First-principles data

| Compound | Space group | System | Functional | Remark | Work function [eV] | experiment |
|---|---|---|---|---|---|---|
| monoclinic NbSnS4 | P2/m, No. 10 | freestanding sheet, 2-layer stack | PBE+D3(BJ) | - | 5.69 | - |
| tetragonal MnNi4(110) slab | I4/mmm, No. 139 | 6.9 Å thick | PBEsol | doubtful | 5.04 | - |
| HfTaTe4 | P2/m | sheet, 1 layer | PBE+rVV10L | - | 4.44 | - |
| PdAuSn2 | - | thin film exposing the (10-10) face, roughly 15 Å in thickness, outermost Sn sites occupied by Bi | r2SCAN | - | 4.26 | - |
| orthorhombic TiSe (titanium monoselenide) | Pnma, No. 62 | (001) slab, 9.3 Å thick | PBEsol | - | 4.05 | - |
| hexagonal HfTaN2(11-20) slab | P-6m2, No. 187 | 7.6 Å thick | vdW-DF2 | - | 3.88 | - |
| SrMg2CO | - | (11-20) film, about 8 Å thick (on the ordered crystal's own axes) | PBE+rVV10L | - | 3.00 | - |
| BiSbTe3 | - | Mg-on-Sb substitution (5-fold site) in a sheet, 1/6 substitution | PBEsol | doubtful | 4.53 | - |
| AlAs (aluminum arsenide) | - | thin film exposing the (11-20) face, roughly 9 Å in thickness, outermost As sites occupied by Sb | PBEsol | - | 4.91 | - |
| CoNi2Si6 | Immm | (001) surface, 22.9 Å film | PBE | - | 4.79 | - |
| monoclinic TiSnSSe3 | Cm, No. 8 | freestanding sheet, 3-layer stack | optB86b-vdW | - | 5.88 | - |
| orthorhombic Ti3MoN2(010) slab | Imm2, No. 44 | 8.3 Å thick | r2SCAN | - | 3.58 | - |
| Ta2NbSi6 | C222 | (001) surface, 6.6 Å film | RPBE | - | 3.90 | - |
| Fe2AlB2 MAB phase(100) slab | - | 4.3 Å thick | PBEsol | - | 4.78 | - |
| monoclinic ordered Ta0.2Nb0.8Ru(100) slab | C2/m, No. 12 | 19.9 Å thick | PBEsol | - | 4.05 | - |
| cubic MnTe (manganese telluride) | Fm-3m, No. 225 | (110) slab, 5.9 Å thick | PBEsol | not the ground state | 4.09 | MnTe (P63mc): work function = 4.2 eV (film, UPS) |